Calculated properties

Crystal	Symmetry	Case	Theory	Result	measured
SrSn3Te4	R-3m, No. 166	-	r2SCAN+rVV10	formation energy -0.68 eV/atom	-
BiAl2S4	P4/nnc, No. 126	-	the study of doping limits (r2SCAN, against HSE06's band edges)	n-type Fermi-level limit below EC 0.58 eV	-
FeNi	Fd-3m, No. 227	-	r2SCAN	mass density 8.42 g cm⁻³; formation energy with respect to competing phases 90 meV/atom; cohesion energy 4.67 eV/atom; DOS at the Fermi level 0.52 per eV per atom	FeNi (tetrataenite, P4/mmm): density = 8.28 g/cm³
Pd3Te8(10-10) surface	R-3, No. 148	-	RPBE	RPBE-calculated hydrogen adsorption energy ΔE_H* 0.278 eV; adsorption energy of CO calculated with the RPBE functional -0.01 eV; RPBE adsorption energy of H relative to that of CO 0.29 eV	-
Sr23CuHf4O32	Cm	-	r2SCAN0	cell volume per atom 17.1 Å3/atom	-
Ta2MoS6	Cm, No. 8	-	r2SCAN+rVV10	shear modulus 35 GPa; elastic modulus 87 GPa	-
Pd2Te	Cmc21	(130) surface	r2SCAN	surface energy σ 0.54 J m-2	-
AuIn5Te8	P-42m, No. 111	-	r2SCAN	optical dielectric constant calculated with r2SCAN 10.39	-
Pb3GeTe4(110) surface	P4/mmm, No. 123	-	r2SCAN+rVV10	surface energy σ 0.30 J m-2	-
LiScBr4	P2/m, No. 10	-	r2SCAN+rVV10	net magnetic moment μ 0.00 Bohr magnetons per atom	-
PbNi7C32O32	P1, No. 1	-	HSE06	calculated energy gap 1.37 eV	-
Y16Al15MoO48(1-11) surface	P-1, No. 2	-	r2SCAN	surface energy σ 1.65 J m-2	-
α-WB	I41/amd, No. 141	aluminum dissolved at low concentration	r2SCAN	ΔH_sol(Al) 0.43 eV; solution energy of Al at the solubility limit 0.64 eV; ΔV per Al atom -1.4 Å3	-
TiNF	Pmmn, No. 59	-	HSE06	calculated energy gap 1.76 eV	-
Ag2InAlO4	P-3m1, No. 164	neutral missing O atom	r2SCAN	net moment change per monovacancy (ΔM_vac) 0.00 Bohr magnetons	-
SrZn7O8(10-10) surface	P3m1, No. 156	-	r2SCAN	surface energy σ 0.73 J m-2	-
MnSiO3	C2/c, No. 15	-	r2SCAN+U	cell volume per atom 11.6 Å3/atom	MnSiO3 (P-1): volume = 11.60 Å³/atom (diffraction)
LuAgPb	P-62m	-	r2SCAN	shear modulus 34 GPa; elastic modulus 89 GPa	-
Sr7Mg16NiP16	Cm	-	PBEsol	bulk modulus 55 GPa	-
CsCl-type LuIr	-	-	r2SCAN	bulk modulus 160 GPa	-
ScAsS	P4/nmm	neutral S vacancy	r2SCAN+rVV10	net moment change per monovacancy (ΔM_vac) 0.00 Bohr magnetons	-
BiMgO3	R3, No. 146	-	r2SCAN+rVV10	formation energy -1.84 eV/atom	-
beta-Li2BeSiO4	-	-	HSE06	calculated minimum direct band gap 8.32 eV	-
Hf3Se2	P63/mmc, No. 194	-	r2SCAN	area-weighted mean surface energy from the Wulff construction 1.54 J m-2; percentage area of the main crystallographic form in the equilibrium habit 36 %; flatness of the equilibrium crystal shape 1.107; equilibrium crystal shape (ECS) elongation 1; sphericity of the equilibrium crystal shape 0.94; ΔEf (5 nm particle) -0.845 eV/atom	-
Mg3Se2S	Cmc21, No. 36	-	HSE06	formation energy -1.47 eV/atom	-
Sr2Ag(AsO4)2	C2/m, No. 12	-	HSE06	calculated minimum direct band gap 2.36 eV; calculated band gap in the presence of spin-orbit coupling 2.22 eV	-
InGeSe	R-3m, No. 166	-	G0W0 with spin-orbit coupling	calculated energy gap 0.78 eV	-
CdS2O7	P21/c	-	r2SCAN	cell volume per atom 14.0 Å3/atom	-
Cu16Cd7CrSn8Te16S16	Fmm2, No. 42	-	r2SCAN+rVV10	bulk modulus 61 GPa	-
Y3ZrN4(01-15) surface	R-3m, No. 166	-	r2SCAN+rVV10	surface energy σ 1.85 J m-2	-
Ba3Ta5O15	P4/mbm, No. 127	-	r2SCAN	cell volume per atom 13.8 Å3/atom	-
BiMgS2Br	C2/m, No. 12	-	HSE06	calculated energy gap 3.02 eV	-